Calculated properties

K3Ba2La3Pt4Zn4C12 in P-3m1
functional: r2SCAN+rVV10
formation enthalpy: -0.43 eV/atom

tetragonal Li4MgGa2SnO8 in P43, H_i
functional: the study of a defect in HSE06 (with r2SCAN's lattice and size correction)
HSE06 formation energy of H_i⁺ at the VBM (H2 gas reference): -2.38 eV

tetragonal ZnBeTe2 in I-42d
functional: the study of doping limits (r2SCAN, against HSE06's band edges)
EF − EV at the p-type doping limit: -0.71 eV
n-type dopability limit below the conduction-band minimum (CBM): 0.92 eV

tetragonal AlTi2O5F in I4/m
functional: r2SCAN
bulk modulus B: 137 GPa

tetragonal NaCu2AsS4 (101) surface in I-42m
functional: r2SCAN+rVV10
remark: may be polar
surface energy σ: 0.54 J/m2

Hg7SnAs4I6 in P213, (110) surface
functional: r2SCAN+rVV10
remark: perhaps lowered by a distortion
surface energy σ: 0.41 J/m2

triclinic GdBi15O16(SO3)8 in P1
functional: r2SCAN
density: 7.67 g/cm^3
formation energy ΔEcp relative to the most competing phases: 69 meV atom⁻¹
energy of cohesion: 4.18 eV/atom

hexagonal La3Mg3Ni2Al (11-21) surface in P-62m, no spin
functional: PBEsol
surface energy σ: 0.97 J/m2

monoclinic Ba8Si2Te7 in P2/c
functional: r2SCAN+rVV10
density: 4.75 g/cm^3
formation energy ΔEcp relative to the most competing phases: 48 meV atom⁻¹
energy of cohesion: 4.41 eV/atom

tetragonal CuGaSiTe4 in I-4
functional: HSE06
computed bandgap energy: 1.65 eV

β-SrCN2 in R-3m
functional: HSEsol
average volume per atom: 16.8 Å³/atom
lab value: volume = 17.12 Å³/atom (293 K, diffraction)

orthorhombic ordered Cu2Te2.5Se0.5 in Pmmn
functional: r2SCAN+rVV10
computed bandgap energy: 0.00 eV

Gd2Pt2O7 in Fd-3m
functional: BEEF-vdW
formation enthalpy: -1.97 eV/atom

beta-MnS in F-43m
functional: r2SCAN
net magnetic moment μ: 0.00 μB per atom

orthorhombic Al2VO4 (101) surface in Imma
functional: r2SCAN
surface energy σ: 0.97 J/m2

rhombohedral SrBiNiTaO6 in R3
functional: HSE06
maximum magnetic moment on an individual atom: 1.73 Bohr magnetons
saturation magnetisation μ_0M_s: 0.00 T
ferromagnetic stabilization energy relative to the lowest competing magnetic order: -4 meV per magnetic atom

orthorhombic HfSb2 in Cmcm
functional: r2SCAN+rVV10
average volume per atom: 24.6 Å³/atom
lab value: HfSb2 (Pnnm): volume = 24.00 Å³/atom (diffraction)

Na2WO4 in Fd-3m
functional: G0W0@r2SCAN
computed minimum direct gap minus fundamental gap from G0W0, excluding exciton binding: 0.00 eV

monoclinic Zr24Sn7RuO64 in Cm
functional: HSE06
computed bandgap energy: 3.44 eV

orthorhombic Rb3Mg2ZnAs3 in Pmmn
functional: r2SCAN with spin-orbit coupling
Rashba contribution to the spin texture at the conduction band edge (r2SCAN): 0.00 %
valley splitting energy at the top of the valence band with the r2SCAN meta-GGA: 0.000 meV

tetragonal Sc2MgCo2 in P4/mbm
functional: r2SCAN
net magnetic moment μ: 0.33 μB per atom

hexagonal BaPdCu in P63/mmc
functional: r2SCAN+rVV10
density: 6.93 g/cm^3
energy of cohesion: 3.90 eV/atom
Fermi-level density of states: 0.367 per eV per atom

trigonal Nb2MoC3 in P-3m1
functional: r2SCAN
formation enthalpy: -0.37 eV/atom

orthorhombic WO2 in Pbcn
functional: r2SCAN+U
formation enthalpy: -1.94 eV/atom
lab value: WO2 (P21/c): formation enthalpy = -137 kcal/mol

tetragonal BeGa2Si2O8 (110) surface in I41/acd
functional: r2SCAN
surface energy σ: 1.40 J/m2

cubic Ni16GaSi31 in I-43m
functional: r2SCAN
bulk modulus B: 162 GPa

Al2S3 in R-3c
functional: HSE06
computed min. direct gap: 3.70 eV
lab value: Al2S3 (P61): band gap = 4.1 eV

monoclinic MgAs2O6 in C2/c
functional: r2SCAN
self-trapping energy of the hole polaron: 0.96 eV
self-trapped hole level depth: 2.56 eV
STH level depth on oxygen: 2.56 eV

tetragonal MgIn2Te4 in I-4
functional: HSE06
computed min. direct gap: 2.03 eV

CuBS2 in P21/c
functional: r2SCAN+rVV10
formation enthalpy: -0.34 eV/atom

rhombohedral CeThO4 in R-3m
functional: HSE06
computed bandgap energy: 3.53 eV

tetragonal Zr8Si7Te9 in P-4m2
functional: r2SCAN+rVV10
computed bandgap energy: 0.00 eV